First-principles data

Crystal, Space group, System, Theory, Remark, Result, lab value
NiAs-type PtBi, P63/mmc, -, PBEsol, not checked against measurements, λe-ph 0.486; λtr along the a axis 0.460; transport electron-phonon coupling constant λtr along c 0.511; Allen-Dynes logarithmic average phonon frequency 7.87 meV, "electron–phonon coupling constant = 0.526 (by McMillan's formula from the critical temperature, on a single crystal)"
"Ga-substituted 3C-SiC (F-43m, 0.926% of the C sublattice, dopant concentration 4.5×10²⁰ cm⁻³)", -, "periodically doped with neutral impurities, r2SCAN cell parameters from before doping, excluding SOC", LAK on r2SCAN geometries, not checked against measurements, "calculated mean energy of the in-gap dopant band (minority spin, VBM = 0) 1.17 eV; calculated lowest energy of the in-gap impurity band in the minority-spin channel with respect to the valence band edge 1.12 eV; calculated upper edge of the minority-spin impurity band in the gap, measured from the valence band maximum 1.22 eV; occupancy of the minority-spin in-gap impurity band 67 %; in-gap IB weight on Ga (minority spin, ↓) 30 %; weight of the minority-spin in-gap impurity band on the neighbors of Ga 26 %", -
hexagonal wurtzite Zn0.67Mg0.33O with 2.08% anion-site S doping, -, "fully relaxed, single Zn32Mg16O47S SQS, single domain", LDA, not checked against measurements, "e33 1.46 C/m2; e31 -0.66 C/m2; e15 -0.49 C/m2; e31,eff of a substrate-clamped thin film -1.47 C/m2", -
amorphous HfO2, -, "reaction Hf-O + H2O → Hf-OH + H-O of one molecule with one Hf-O bond, at one 2.48 Å bond picked as typical, with the attacked Hf bonded to 7 O, and the leaving O to 3 Hf at angles of 96° and 138° to the bond, before the molecule comes", r2SCAN+rVV10, a learned potential made the glass, attacked-Hf Bader charge 2.63 e; partial charge (Bader) on the leaving O -1.32 e, -
amorphous TiO2 with 4.1 OH/nm², -, "reaction O-H* + Ru(EtCp)(dmpd) → O-Ru(EtCp)* + Hdmpd (Ru(EtCp)(dmpd) = (2,4-dimethylpentadienyl)(ethylcyclopentadienyl)ruthenium), in-plane cell area 1.46 nm²", rev-vdW-DF2//r2SCAN+rVV10, not checked against measurements; one patch of a glass that a learned potential made, energy of the adsorbed products relative to the separated reactants -1.16 eV; net reaction energy with reactants and products at infinite separation 0.62 eV; E_des of the gaseous product 1.78 eV, -
Ru2Al3, I4/mmm, "structure type Os2Al3, tensile axis ∥ [001], other σij = 0", r2SCAN, -, strain perpendicular to both the pulling direction and [100] at 15% axial extension -3.2 %; strain perpendicular to both the pulling direction and [100] at 16.2% axial extension -3.2 %; strain perpendicular to both the pulling direction and [100] at 17.5% axial extension -3.4 %; strain perpendicular to both the pulling direction and [100] at 20% axial extension -3.4 %, -
crystalline silicon (Fd-3m) doped to 1.5×10²¹ cm⁻³ with substitutional aluminum (3.12 atomic percent), -, "periodically doped with neutral impurities, r2SCAN cell parameters from before doping, excluding SOC", r2SCAN, not checked against measurements, number of delocalised holes introduced per dopant 1, -
HfZrO4, P-1, "interstitial Cu, an ordered alloy, in the growth that favours it most, with chemical potentials relative to the elements of 0 eV for Cu", r2SCAN with HSE06 band edges, a lower state may be missing; not checked against measurements, defect formation energy of the +3 charge state for EF at the valence band edge -3.73 eV; defect formation energy of the +2 charge state for EF at the valence band edge -2.72 eV; defect formation energy of the +1 charge state for EF at the valence band edge -0.41 eV; defect formation energy of the 0 charge state for EF at the valence band edge 4.31 eV; defect formation energy of the -1 charge state for EF at the valence band edge 8.75 eV; formation energy ΔEf with the Fermi level at the center of the bandgap 2.28 eV, -
BN (boron nitride), P63mc, (0001) intrinsic stacking fault with ...ABABCBCB... stacking, PBEsol on r2SCAN geometries, not checked against measurements, fault energy per unit area -115 mJ/m², -
the gas-phase dissociation Ta(NtBu)(NH2)3 → Ta(NH2)3 + NtBu, -, -, r2SCAN-D4//ωB97X-D3(BJ), not checked against measurements, BDE at 0 K 6.14 eV, -
gas-phase dissociation MoO(OEt)⁻ → Mo(OEt)⁻ + O, -, -, ωB97M-V//ωB97X-D3(BJ), not checked against measurements, ΔE_diss(0 K) 6.91 eV, -
wurtzite aluminum nitride, -, "Y substitutional on Al, neutral, defect concentration 1 × 10²⁰ cm⁻³", HSE06 (partly with r2SCAN force constants) + T-matrix and Boltzmann transport, the same calculation in r2SCAN missed its lab check, κ_lat perpendicular to c at 300 K 133 W/mK; lattice contribution to the thermal conductivity in the c direction at 300 K 132 W/mK, -
HfPtGa, P-62c, r2SCAN structure, r2SCAN+SOC + Boltzmann transport with a constant relaxation time, the same calculation in r2SCAN missed its lab check on Hall coefficients for a constant mean free path; a component's sign depends on the scattering that is assumed; so anisotropic that a polycrystal's value can lie far from the mean, ordinary low-field Hall coefficient RH for B ∥ a at 295 K (negative for electrons) -7.78 ×10⁻¹⁰ m³/C; normal Hall coefficient at 295 K in a weak magnetic field parallel to c (negative for n-type conduction) 17.0 ×10⁻¹⁰ m³/C; orientationally averaged weak-field ordinary Hall coefficient at 295 K 0.491 ×10⁻¹⁰ m³/C, -
MnP-type NiSi with Si substituted on Ni sites at the (101) twin boundary, -, a single antisite in a boundary cell of area 1.01 nm², r2SCAN, not checked against measurements; the antisite atom relaxes over 1 Å off that site, "E_seg at the most stable segregation site, relative to a substitutional site in bulk NiSi (negative if bound) -1.86 eV", -
"two-step thermal ALD of Mo on Mo(321) (first CpMo(CO)2(NO), then O3)", -, "doses: 10 Pa for 2 s then 100 Pa for 10 s, with 5 s purges", a mean-field microkinetic model on RPBE//rev-vdW-DF2 (worse than guessing on published processes), "this model missed its lab check; every site acts as a step edge in the model; the model has no sink for the precursor's carbon, so any that stays limits growth; saturation is unsure, as dense layers rebuild the surface; self-limited growth, with solid Mo4O11 favoured; the outcome rests on a by-product's vapour pressure, which is very unsure", net Mo atom uptake per ALD cycle at 300 °C 1.4 atoms/nm², -
amorphous Ga2O3 (a-Ga2O3), -, O atom (of those within 4 Å) whose 1s level changes most at an O vacancy (charge 0), r2SCAN with half a core hole, such values missed their lab check; a learned potential made the glass; some sites include a lasting rearrangement of the glass, "O K-edge XAS onset energy averaged over 17 sites (at a cross section of 0.25 Mb, broadened by 1 eV, aligned to the experimental ZnO peak) 532.55 eV; onset energy E_onset of the O K absorption edge at 0.25 Mb (smallest of 17 site values, 1 eV broadening, calibrated against the measured ZnO peak) 531.80 eV; highest site-resolved O K-edge NEXAFS onset (17 sites, threshold of 0.25 Mb, spectra broadened by 1 eV and calibrated to the experimental peak of ZnO) 533.27 eV; spread (1 s.d.) of the X-ray absorption onset at the oxygen K edge among 17 sites 0.45 eV; mean O K-edge absorption onset over the 12 sites bonded to 3 Ga (cross-section threshold 0.25 Mb, 1 eV broadening, calibrated to the measured ZnO peak) 532.69 eV; mean O K-edge absorption onset over the 3 sites bonded to 4 Ga (cross-section threshold 0.25 Mb, 1 eV broadening, calibrated to the measured ZnO peak) 532.37 eV", -